gadolinium scandium sulfide (GdScS₃) (Pnma), on the r2SCAN structure
functional: LC-ωPBE
calculated energy band gap: 7.60 eV
observed: band gap = 2.1 eV (optical band gap)

BiCu₃O₈Se₂Cl francisite
functional: revPBE+D3
calculated energy band gap: 0.67 eV

lanthanum hexaboride (Pm3̄m)
functional: DFT (PBEsol)
calculated energy band gap: 0.00 eV

KSbSe₂ (P1̄)
functional: r²SCAN, corrected for spin-orbit coupling
calculated energy band gap: 1.70 eV

paraelectric antimony sulfoiodide, on the r2SCAN+rVV10 structure
functional: B3LYP
remark: it relaxed far from the starting structure
calculated energy band gap: 2.66 eV
observed: band gap = 1.9 eV (powder, room-temperature diffuse reflectance)

α-sodium metavanadate
functional: DFT (PBE)
calculated energy band gap: 3.21 eV
observed: band gap = 3.1 eV (powder, 295 K, diffuse reflectance)

cesium yttrium zinc selenide (CsYZnSe₃) (Cmcm), on the r2SCAN+rVV10 structure
functional: an optimally tuned hybrid with spin-orbit coupling
calculated energy band gap: 3.71 eV
observed: optical gap = 2.41 eV (orthorhombic, (010) face)

rutile-type chromium dioxide, on the r2SCAN+U structure
functional: mBJ
calculated energy band gap: 0.75 eV

thallium lead telluride (Tl₄PbTe₃) (I4/mcm), on the r2SCAN+rVV10 structure
functional: TASK
calculated energy band gap: 1.02 eV
observed: band gap = 0.19 eV (tetragonal, single crystal, ellipsometry / UV-vis diffuse reflectance)

chalcopyrite silver indium telluride, on the r2SCAN+rVV10 structure
functional: LC-ωPBE
calculated energy band gap: 5.25 eV
observed: band gap = 0.96 eV

cesium copper iodide (CsCu₂I₃) (Cmcm)
functional: r²SCAN, corrected for spin-orbit coupling
calculated energy band gap: 2.30 eV

potassium copper thorium sulfide (K₃Cu₃Th₂S₇) (Cmcm)
functional: MS2
calculated energy band gap: 1.48 eV
observed: optical gap = 2.49 eV (at an unstated temperature, by optical spectroscopy)

cadmium antimonide (Pbca), on the r2SCAN+rVV10 structure
functional: r²SCANh
calculated energy band gap: 0.70 eV
observed: band gap = 0.45 eV (300 K, quoted from Ermanis and Miller)

Sr5Nb4O15 (P-3c1)
functional: HSE06+D3
calculated energy band gap: 4.52 eV
observed: optical gap = 4.04 eV (at an unstated temperature, from the onset of diffuse reflectance, on a powder)

Nb₂K₃AsSe₁₁ (Cc)
functional: HSEsol
calculated energy band gap: 1.93 eV

rock salt rubidium chloride
functional: r2SCAN meta-GGA
calculated energy band gap: 5.55 eV
observed: band gap = 8.3 eV

BiCdO2Cl (P21/m)
functional: r²SCAN, corrected for spin-orbit coupling
calculated energy band gap: 3.35 eV

gaspéite (nickel carbonate)
functional: r²SCAN+rVV10
calculated energy band gap: 3.04 eV

BeTe (F-43m)
functional: r²SCANh
calculated energy band gap: 2.83 eV
observed: band gap = 2.8 eV (zinc blende, 300 K, indirect, optical reflection)

cubic silicon diphosphide, on the r2SCAN structure
functional: HISS
calculated energy band gap: 0.00 eV
observed: SiP2 (Pnma): optical gap = 2.06 eV (5.5 K, A-exciton photoluminescence)

copper cobalt tin sulfide (I4̄2m)
functional: BEEF-vdW
calculated energy band gap: 0.32 eV

iron aluminum silicide (Fe₃Al₂Si₄) (Cmcm)
functional: PBE0
calculated energy band gap: 0.00 eV

Sc₂Cu₂Sr₃O₅S₂ (I4/mmm)
functional: HSE06 hybrid DFT
calculated energy band gap: 3.05 eV
observed: band gap = 3.11 eV (powder, diffuse reflectance)

thallium arsenic selenide (R3m)
functional: r²SCAN+rVV10
calculated energy band gap: 0.74 eV
observed: band gap = 1.3 eV

rubidium terbium selenide (RbTbSe₂) (R3̄m), on the r2SCAN+rVV10 structure
functional: HISS
remark: 4f levels left out
calculated energy band gap: 3.05 eV

BaNd2ZnO5 (I4/mcm)
functional: r²SCANh
remark: 4f levels left out
calculated energy band gap: 4.33 eV

Sr2Bi2O5 (Pnma)
functional: BEEF-vdW
calculated energy band gap: 2.35 eV

B20 osmium monosilicide, on the r2SCAN structure
functional: QSGW with the vertex
calculated energy band gap: 0.71 eV
observed: band gap = 0.34 eV (cubic)

Pb₃BiP₃O₁₂ (Cc)
functional: r²SCAN+rVV10, corrected for spin-orbit coupling
calculated energy band gap: 3.42 eV

Rb₄GeP₄S₁₂ (C2/c), on the r2SCAN+rVV10 structure
functional: G0W0@HSE06
calculated energy band gap: 4.21 eV
observed: Rb4GeP4S12 (monoclinic): band gap = 3.0 eV

RbPb2Cl5 (P21/c)
functional: r²SCAN0
calculated energy band gap: 5.61 eV
observed: band gap = 4.83 eV (monoclinic)

BiCsGeS₄ (P2₁/c), on the r2SCAN+rVV10 structure
functional: CAM-B3LYP
calculated energy band gap: 5.13 eV
observed: BiCsGeS4 (monoclinic): band gap = 2.28 eV